Computed values

Within r²SCAN, HfTiN₂ (#164) is found to have a volume of 11.0 Å³/atom. TaSnS₂ (#194) was studied in PET-MAD-S 1.6 (machine-learned potential), where its volume equals 21.1 Å³/atom. Experimentally, TaSnS2 (P63/mmc) has a volume of 20.49 Å³/atom (diffraction). Within LDA, Pt₂InAs (#31) is found to have a volume of 17.5 Å³/atom. Within PET-OMat-S (machine-learned potential), ScInN₂ (#166) (under biaxial strain of -1.2% in the (0001) plane) is found to have a volume of 12.1 Å³/atom. Within PBEsol, Ti₄C₃N (#166) is found to have a volume of 9.8 Å³/atom. W₃MoGeSi₇ (#25) was studied in PBEsol, where its volume equals 13.5 Å³/atom. BAlN₂ (#5) was studied in PBEsol, where its volume equals 8.9 Å³/atom. Within MS2, GaAlAsSb (#156) is found to have a volume of 25.6 Å³/atom. Within r²SCAN, Ag₃IBr₂ (#164) is found to have a volume of 25.7 Å³/atom. Within PBEsol, lanthanum yttriate (#161) is found to have a volume of 15.4 Å³/atom. Within MACE-MPA-0 (machine-learned potential), CdSnO2 (P4/nmm) is found to have a volume of 20.1 Å³/atom. HfNb7N8 (P2/m) was studied in WC, where its volume equals 10.8 Å³/atom.